First-principles data

YSc2In2N5 (Cm)
functional: PBEsol
cell volume per atom: 12.4 Å3/atom

tetragonal palladium oxide
functional: PET-OMat-S (machine-learned potential)
cell volume per atom: 12.9 Å3/atom
experiment: volume = 12.23 Å³/atom (diffraction)

Ti2CN (R-3m)
functional: PBEsol
electronic density of states near the Fermi level (within about 0.2 eV): 0.323 states/eV per atom
average vF: 6.131 10⁵ m/s

MnP-type nickel monosilicide, ε_biax = +1% in the (001) plane
functional: PBE
cell volume per atom: 12.4 Å3/atom
experiment: unstrained NiSi (Pnma): volume = 12.09 Å³/atom (diffraction)

Zr5Al2C3 (R-3m), +3% strain along the [11-20] axis, no transverse cell relaxation
functional: r2SCAN
nearest-neighbor distance averaged over all atoms: 2.446 angstrom
d_min(Zr–first shell): 2.255 angstrom
maximum distance from Zr to its first-shell neighbors: 2.423 angstrom

TiSiC2 (P-6m2)
functional: r2SCAN+rVV10
enthalpy of formation: 0.18 eV per atom

α-thallium
functional: PBE
remark: doubtful: the k-mesh, or the interpolation on it, may be too coarse
lattice parameter a: 3.613 angstrom
c lattice constant: 5.502 angstrom
nearest-neighbor distance averaged over all atoms: 3.452 angstrom
d_min(Tl–first shell): 3.452 angstrom
maximum distance from Tl to its first-shell neighbors: 3.613 angstrom
experiment: a = 3.47, c = 5.52 Å (α, hcp)

SnSiO4 (Cmmm), +0.5% uniaxial strain along [100]
functional: r2SCAN
strain energy per atom: 0.281 meV/atom
uniaxial stress (+ tensile, − compressive): 2.158 GPa

Ge2PBr, isolated sheet, biaxial in-plane strain ε = -2.4%
functional: PBE
EA: 4.28 eV

Ca3AsCl3 (Pm-3m)
functional: LDA
cell volume per atom: 25.5 Å3/atom

CsLuS2O8 (C2/m)
functional: r2SCAN
remark: doubtful: it includes the strain energy of another functional's geometry
enthalpy of formation: -2.33 eV per atom

ordered W0.5Mo0.5Co3 (P-6m2), +2% strain along the [0001] axis, no transverse cell relaxation
functional: PBE
electronic density of states near the Fermi level (within about 0.2 eV): 0.751 states/eV per atom
spin polarization ratio near the Fermi energy: -8.67 %
highest spin magnetic moment among all atomic sites: 0.409 μB
strain energy per atom: 6.841 meV/atom
uniaxial stress (+ tensile, − compressive): 9.468 GPa

RbSr3AsSe2 (P4/mmm), -3% biaxial strain in the (001) plane
functional: PBEsol
cell volume per atom: 33.8 Å3/atom

PtS2 (platinum disulfide) (P-3m1), +2% biaxial (0001) strain at constant perpendicular cell length
functional: GFN1-xTB (tight binding)
remark: without LO-TO splitting
highest optical phonon frequency at Γ: 276 cm⁻¹
experiment: PtS2 (P-3m1): highest zone-centre phonon = 343 cm⁻¹ (film, Raman)

2H-WSe2 (P63/mmc), -2% biaxial strain in the (0001) plane
functional: r2SCAN0
calculated E_gap: 2.16 eV
experiment: unstrained WSe2 (2H, P63/mmc): band gap = 1.2 eV

Fe2PtPdNi4 (Pmmm)
functional: PBE
net magnetic moment μ: 1.18 μB per atom

Sr2Zr2OSe5 (Amm2), at 1.5 GPa
functional: PBE
maximum distance from Sr to its first-shell neighbors: 3.590 angstrom
volume change: -5.019 %

Mn4BAs2 (P-62m)
functional: PBE
highest spin magnetic moment among all atomic sites: 2.750 μB

ZrSeTe (P3m1)
functional: PBE+D3(BJ)
density: 6.218 g/cm3
nearest-neighbor distance averaged over all atoms: 2.750 angstrom
lattice parameter a: 3.809 angstrom
c lattice constant: 18.99 angstrom
mean Zr-site bond distance (CN = 6): 2.789 angstrom

ordered Mg0.5Cd0.25Zn0.25O (P4/mmm)
functional: HSE03
calculated minimum vertical band gap: 3.659 eV

ordered Al0.6Ga0.4P0.6As0.4 (R3m)
functional: PBEsol
lattice parameter a: 3.920 angstrom
c lattice constant: 48.03 angstrom
density: 3.610 g/cm3
nearest-neighbor distance averaged over all atoms: 2.384 angstrom

hcp aluminum (P6_3/mmc), [1-100], [11-20] shear strain component = +4.5%
functional: EAM (force field)
remark: without LO-TO splitting
highest optical phonon frequency at Γ: 290 cm⁻¹

h-ScN (P63/mmc)
functional: PET-MAD-S 1.6 (machine-learned potential)
bulk modulus B: 155 GPa
experiment: ScN (Fm-3m): bulk modulus = 221 GPa (powder, synchrotron XRD in a diamond anvil cell to 53.9 GPa)

LuY2Ni3Sb3 (P3m1), +2% strain along the [11-20] axis, no transverse cell relaxation
functional: PBE
strain energy per atom: 4.065 meV/atom
uniaxial stress (+ tensile, − compressive): 3.098 GPa